First-principles data

1. Li3ScAs2 (P-3m1): PBEsol cell volume per atom 16 A^3/atom
2. RhPt2Cu (Pmmm): HSE06 cell volume per atom 14 A^3/atom
3. EuLa2Ga3 (P4/mmm): HSE06 cell volume per atom 27 A^3/atom
4. Ga3BP3Sb (Amm2): PBEsol cell volume per atom 20 A^3/atom
5. KNa2AuO2 (Pnnm): WC cell volume per atom 18 A^3/atom [experiment: volume = 18.71 Å³/atom (diffraction)]
6. ordered MgSe0.25Te0.75 (Pmn2_1): TPSSh cell volume per atom 32 A^3/atom
7. CaGeP2O8 (C2/m): r2SCAN cell volume per atom 12 A^3/atom [experiment: CaGeP2O8 (C2/c): volume = 11.48 Å³/atom (293 K, diffraction)]
8. K2TeBr4I2 (I4/m): MACE-MPA-0 (machine-learned potential) cell volume per atom 41 A^3/atom